Calculated properties

Ga4SnSb2Te [I-42m, no. 121] | DFT-HSE06 | calculated minimum direct band gap: 0.66 eV | calculated band-gap energy (incl. SOC): 0.44 eV | volumetric mass density: 5.41 g/cm3 | energy above the lowest-energy combination of other phases: 18 meV per atom
Cd2ZnTe3 [Imm2, no. 44] | r2SCAN+rVV10 | calculated minimum direct band gap: 1.31 eV
BaHfSe3 [P-1, no. 2] | DFT-HSE06 | calculated minimum direct band gap: 0.62 eV | calculated band-gap energy (incl. SOC): 0.47 eV
Cu2GeS3 [Imm2, no. 44] | DFT-HSE06 | calculated minimum direct band gap: 0.75 eV | calculated band-gap energy (incl. SOC): 0.75 eV | volumetric mass density: 4.39 g/cm3 | energy above the lowest-energy combination of other phases: 6 meV per atom [experimental value: Cu2GeS3 (Cc): band gap 1.59 eV (exciton photoluminescence), band gap 1.65 eV (powder, 295 K, quantum-efficiency edge); Cu2GeS3 (β, cubic, F-43m): density 4.36 g/cm³ (calculated from X-ray cell)]
Cu2ZnGeTe2Se2 [C2] | DFT-HSE06 | calculated minimum direct band gap: 0.75 eV | calculated band-gap energy (incl. SOC): 0.61 eV | volumetric mass density: 5.70 g/cm3 | energy above the lowest-energy combination of other phases: 24 meV per atom
Ta3Sb5O15 [Pnc2, no. 30] | DFT-HSE06 | calculated minimum direct band gap: 3.12 eV
NbVO4 [P2_1/c, no. 14] | r2SCAN+U | calculated minimum direct band gap: 1.28 eV
scheelite-type CaMoO4 [I41/a] | DFT-HSE06 | calculated minimum direct band gap: 4.88 eV | calculated band-gap energy (incl. SOC): 4.88 eV [experimental value: band gap 4.5 eV (tetragonal scheelite, single crystal, optical absorption), band gap 3.79 eV (tetragonal scheelite, powder, UV-vis diffuse reflectance)]
BaCu2SnS4 [P3121] | DFT-HSE06 | calculated minimum direct band gap: 1.61 eV | calculated band-gap energy (incl. SOC): 1.59 eV [experimental value: band gap 1.96 eV (powder), band gap 1.96 eV (powder, 295 K, diffuse reflectance)]
MgNb2O6 [P-42_1m, no. 113] | DFT-HSE06 | calculated minimum direct band gap: 4.18 eV | volumetric mass density: 4.93 g/cm3 | energy above the lowest-energy combination of other phases: 38 meV per atom [experimental value: MgNb2O6 (Pbcn): optical gap 4.2 eV (single crystal, 15 K, optical absorption edge); MgNb2O6 (magnocolumbite, Pbcn): density 4.99 g/cm³]
Te2O5 [P2_1, no. 4] | DFT-HSE06 | calculated minimum direct band gap: 3.37 eV
CdAl4As3PSe [R3m, no. 160] | DFT-HSE06 | calculated minimum direct band gap: 2.43 eV
AgAlO2 [P63/mmc] | r2SCANh | calculated minimum direct band gap: 3.92 eV | volumetric mass density: 6.33 g/cm3 | energy above the lowest-energy combination of other phases: -52 meV per atom
RuSbS [P2_1/c, no. 14] | DFT-HSE06 | calculated minimum direct band gap: 1.74 eV
Mg4Ti5NbO16 [P1, no. 1] | DFT-HSE06 | calculated minimum direct band gap: 0.17 eV
InSbTe3 [R3m, no. 160] | r2SCAN+rVV10 | calculated minimum direct band gap: 0.74 eV